{"formula": "MoSi2-type Au2Al", "sg": "I4/mmm", "case": "-1% biaxial strain in the (001) plane", "xc": "HSE", "theoretical band gap Eg [eV]": 0.0, "observed": "unstrained Au2Al (phase not stated): band gap = 0 eV (metallic, no gap)"}
{"formula": "TaNbSiGe", "sg": "Pmm2", "xc": "AM05", "theoretical band gap Eg [eV]": 0.0}
{"formula": "Zn2MgRbKSe4", "sg": "Cm", "xc": "optB88-vdW", "theoretical band gap Eg [eV]": 1.9}
{"formula": "CuPd2Fe", "sg": "P4/mmm", "xc": "optPBE-vdW", "theoretical band gap Eg [eV]": 0.0}
{"formula": "Ga2AlAg3O6", "sg": "C2/m", "case": "uniaxial [001] strain of -1%", "xc": "BLYP", "theoretical band gap Eg [eV]": 1.1}
{"formula": "Ni2CuAl3", "sg": "Imma", "xc": "LDA", "theoretical band gap Eg [eV]": 0.0}
{"formula": "MnTiF6", "sg": "Fm-3m", "case": "+2% uniaxial strain along [111], other dimensions held", "xc": "DD-RSH-CAM", "theoretical band gap Eg [eV]": 8.6}
{"formula": "ordered Mg0.25Zn0.75O", "sg": "P-4m2", "case": "+3% isotropic strain within the (001) plane", "xc": "LDA", "theoretical band gap Eg [eV]": 1.1, "observed": "Mg0.25Zn0.75O (alloy, wurtzite, P63mc): band gap = 3.8 eV (film, 300 K, optical absorption)"}
{"formula": "ordered In0.5Ga0.5Sb", "sg": "Pmn2_1", "xc": "HISS", "theoretical band gap Eg [eV]": 0.6, "observed": "In0.5Ga0.5Sb (alloy, F-43m): band gap = 0.34 eV"}
{"formula": "ordered Mg0.5Zn0.5Se", "sg": "P3m1", "xc": "PBE0", "theoretical band gap Eg [eV]": 3.3}
{"formula": "CdZn2Se2Te", "sg": "Cmc2_1", "xc": "r²SCAN+D4", "theoretical band gap Eg [eV]": 1.6}
{"formula": "AlW", "sg": "P-1", "xc": "r²SCAN+SOC", "theoretical band gap Eg [eV]": 0.0}
{"formula": "Li2HOCl", "sg": "P4mm", "xc": "r²SCAN+D3(BJ)", "theoretical band gap Eg [eV]": 6.1}
{"formula": "Sn2ZnPbSe4", "sg": "Pmmm", "case": "keeping the PbCdSn2Se4 lattice", "xc": "HISS", "theoretical band gap Eg [eV]": 0.0}
{"formula": "PbSn2Ca3Te6", "sg": "C2/m", "xc": "HSE", "theoretical band gap Eg [eV]": 0.7}
{"formula": "strontium pyrotantalate", "sg": "Cmcm", "case": "P = 5 GPa", "xc": "r²SCAN+SOC", "theoretical band gap Eg [eV]": 3.4, "observed": "Sr2Ta2O7 (Cmcm) at ambient pressure: band gap = 4.6 eV"}